Simulation summary

Ta3Ru3GeSi2 in P-62m | optB88-vdW | DOS within ~0.4 eV of EF: 0.629 states/eV per atom
HgTl₂SiTe₄ in I4̄2m | GGA-PBEsol | elastic tensor component C33: 55.86 GPa | elastic tensor component C44: 11.39 GPa | Poisson's ratio (Voigt–Reuss–Hill average): 0.316 | polycrystalline longitudinal elastic wave velocity vl: 2.309 km s⁻¹ | polycrystalline transverse sound velocity: 1.199 km s⁻¹ | θD from elastic constants: 128.2 K
rock-salt tin selenide in Fm3̄m, W_Sn defect, 1 of 16 replaced | r2SCAN+rVV10 | substitution energy E_sub: 3.13 eV
TaSrF₇ in P2₁/m, (0 1 0) facet, film 14.4 angstroms in thickness | HSE | calculated electronic band gap: 7.55 eV
MoSnIn₂O₈ in Cmmm, neutral Sn_In defect, 24-atom supercell | DSH (remark: doubtful: the run may have ended in a false, metastable or unconverged electronic or spin state) | calculated largest Eg near the Fermi energy: 1.409 eV | calculated energy gap between occupied and unoccupied states: 0.000 eV | total spin magnetic moment of the cell: 0.000 Bohr magnetons | highest spin magnetic moment among all atomic sites: 0.492 Bohr magnetons
YAlCO in R-3m, As substituting for C, 1 in 8 | HSE | calculated largest Eg near the Fermi energy: 0.901 eV | calculated energy gap between occupied and unoccupied states: 0.000 eV
tetragonal rutile vanadium dioxide, Fe_V defect, 1 of 8 replaced | optB88-vdW | DOS within ~0.4 eV of EF: 0.596 states/eV per atom | near-EF spin polarization: 32.78 % | total spin magnetic moment of the cell: 9.505 Bohr magnetons | highest spin magnetic moment among all atomic sites: 3.291 Bohr magnetons
WTiGe₄ in F222 | GGA-PBEsol | DOS within ~0.2 eV of EF: 0.459 states/eV per atom
Al₂LaSi₂ in P3̄m1, neutral Nᵢ defect, 45-atom supercell | r²SCAN | DOS within ~0.4 eV of EF: 0.306 states/eV per atom
AlSc₂InO₆ in Cm | mBJ (remark: doubtful) | me*: 1.59 m_e
Au₂Ca₂Ba in Cmc2₁, (0 1 0) facet, film 14.6 angstroms in thickness | GGA-PBEsol | specific surface energy: 0.55 J/m²
YInO3 in Pnma, (100) surface, 8.7 Å film | vdW-DF-cx | calculated electronic band gap: 1.83 eV; vs experiment: bulk YInO3 (P63cm): band gap = 3.8 eV (powder, diffuse reflectance edge)
Sc₃C in R3̄m, (112̄0) facet, film 4.9 angstroms in thickness | r2SCAN+rVV10 | electron work function: 3.23 eV
CoAgCu in C2/m, (110) surface, 10.1 Å film | HSE (remark: doubtful: the cells may be in different spin or electronic states, so their differences needn't come from the stated change) | highest spin magnetic moment among all atomic sites: 2.065 Bohr magnetons
CuAgCs₂O₄ in Amm2, (0 1 0) facet, film 10.4 angstroms in thickness | r²SCAN | ionisation energy: 3.72 eV
Hf2VC3 in I4/mmm | GGA-PBEsol | DOS within ~0.4 eV of EF: 0.402 states/eV per atom
PtCoFe in I4mm, (1 0 0) facet, film 5.3 angstroms in thickness | r²SCAN (remark: doubtful: it includes the strain energy of another functional's geometry) | specific surface energy: 1.84 J/m²
AgCeSi₂ in Cmcm, (0 0 1) facet, film 8.3 angstroms in thickness | HSE (remark: doubtful) | electron work function: 3.84 eV
IrRbCsClBr₅ in Imm2 | AM05 | calculated electronic band gap: 0.00 eV
CuIr, thin (100)-oriented layer, approximately 11 Å thick, {111} in cubic notation, with aluminum replacing the outermost copper | GGA-PBEsol | DOS within ~0.2 eV of EF: 0.898 states/eV per atom
Y8Ge3PS4 in R-3m, neutral P interstitial, 32-atom cell, from the pure elements | GGA-PBEsol | E_form: 0.76 eV
HfScLuO₅ in Cmc2₁, Cl_O defect (site 2 of 5), 1 of 20 replaced | HSE (remark: doubtful: a label or description may not fit the structure that was computed) | ⟨d⟩ from the doped site to its 4 NNs: 2.707 Å
Pt₂Cd₂SiGe in Pmc2₁ | r²SCAN | mean atomic volume: 17.5 Å³/atom
CuPt₄Co₃ in P4/mmm, (1 1 0) facet, film 7.6 angstroms in thickness | optB88-vdW (remark: doubtful: it includes the strain energy of another functional's geometry) | specific surface energy: 2.38 J/m²
zirconium disulfide in C2/m, neutral V_S defect (site 2 of 3), 36-atom supercell | DD-PBE0 (remark: doubtful: the run may have ended in a false, metastable or unconverged electronic or spin state) | calculated largest Eg near the Fermi energy: 1.297 eV | total spin magnetic moment of the cell: 0.000 Bohr magnetons | highest spin magnetic moment among all atomic sites: 0.196 Bohr magnetons; vs experiment: undoped ZrS2 (P-3m1): band gap = 1.78 eV (single crystal, optical absorption)
Au₆La in C2/c, neutral V_Au defect (site 1 of 3), in the gold-rich limit, using a cell of 28 atoms | GGA-PBEsol | E_form: 0.89 eV
CrLi₂NaO₄ in I4̄2m | WC | total magnetic moment per atom: 0.12 μB/atom
GaSc₃O in Pm3̄m, S_O defect, 1 of 7 replaced | r²SCAN | DOS within ~0.4 eV of EF: 0.645 states/eV per atom
Pt₄CoFe₅ in Pmmm | r²SCAN | DOS within ~0.4 eV of EF: 0.668 states/eV per atom | near-EF spin polarization: -64.51 % | highest spin magnetic moment among all atomic sites: 3.319 Bohr magnetons
In₂RhIr in P4/mmm | LDA | DOS within ~0.4 eV of EF: 0.457 states/eV per atom
tetragonal YNbO4 in I41/a, (101) surface, 9.3 Å film | HSE | ionisation energy: 6.51 eV
Ni₂Co₂₀FeMn in Amm2 | PET-OMat-S (machine-learned potential) | ΔEf: 0.01 eV per atom